First-principles data

1. VRe4N3 [P-6m2, #187]: r²SCAN bulk elastic modulus 406 GPa
2. Ti2Ta3Al2C3 [R-3m]: r²SCAN bulk elastic modulus 194 GPa
3. half-Heusler MgAgSb: r2SCAN+rVV10 bulk elastic modulus 69 GPa
4. VRe5B3 [Fmm2, #42]: r²SCAN bulk elastic modulus 380 GPa
5. NiAl3O6 [P1, #1]: r2SCAN+U bulk elastic modulus 240 GPa
6. LuCoH4 [Cmcm, #63]: r²SCAN bulk elastic modulus 92 GPa
7. Sr2FeH6 [Fm-3m, #225]: r²SCAN bulk elastic modulus 55 GPa
8. GdPdSb [P6_3mc, #186]: r²SCAN bulk elastic modulus 92 GPa
9. Ba2HfP2S [P-3m1, #164]: r2SCAN+rVV10 bulk elastic modulus 68 GPa
10. B2O3-II: r2SCAN+rVV10 bulk elastic modulus 174 GPa; vs experiment: bulk modulus = 169 GPa (powder, synchrotron X-ray diffraction in a diamond anvil cell)
11. ArSi2O4 [F-43m, #216]: r²SCAN bulk elastic modulus 160 GPa
12. La3HgN [Imma]: r²SCAN bulk elastic modulus 69 GPa
13. BaMgF4 [Cmc21]: r²SCAN bulk elastic modulus 61 GPa; vs experiment: bulk modulus = 60.65 GPa (orthorhombic, 293 K, adiabatic, Hill average of measured single-crystal constants, ultrasonic pulse)
14. A15 Nb3Pt [Pm-3n]: GGA-PBE bulk elastic modulus 205 GPa
15. Pt3Sn [I4/mmm, #139]: GGA-PBE bulk elastic modulus 191 GPa
16. MoP [P-6m2]: r²SCAN bulk elastic modulus 230 GPa; vs experiment: bulk modulus = 213 GPa (WC-type hexagonal, powder, 300 K, high-pressure synchrotron XRD)
17. BaAgAuTe2 [Pnma, #62]: r2SCAN+rVV10 bulk elastic modulus 44 GPa
18. K2V3O8 [P4bm]: r2SCAN+U bulk elastic modulus 42 GPa
19. Ta3ReS6 [P6_322, #182]: r²SCAN bulk elastic modulus 124 GPa
20. CsAlGe3O8 [P4_2/m, #84]: r2SCAN+rVV10 bulk elastic modulus 179 GPa
21. Rb2Pt3Te4 [Fmmm, #69]: r2SCAN+rVV10 bulk elastic modulus 24 GPa
22. Ta5Ni4Os3 [P4/mmm, #123]: r²SCAN bulk elastic modulus 274 GPa
23. RbMnCl4 [R-3, #148]: r2SCAN+U+rVV10 bulk elastic modulus 19 GPa
24. CaCoSi [P4/nmm, #129]: r²SCAN bulk elastic modulus 65 GPa
25. Nb3CN2 [P-3m1, #164]: GGA-PBE bulk elastic modulus 299 GPa
26. UO2Cl [Cmmm, #65]: r2SCAN+rVV10 bulk elastic modulus 75 GPa
27. MoIrSi [Pnma]: GGA-PBE bulk elastic modulus 260 GPa
28. HfCo4Ge2 [P42/mnm], no spin: GGA-PBE bulk elastic modulus 191 GPa
29. Ni7Pt2Al7 [R-3m]: GGA-PBE bulk elastic modulus 169 GPa
30. LiLuGe [P6_3mc, #186]: r²SCAN bulk elastic modulus 70 GPa
31. Pt2NiSi [Fmmm, #69]: r²SCAN bulk elastic modulus 225 GPa
32. WRh6Pt2Zn [C2/m]: r²SCAN bulk elastic modulus 262 GPa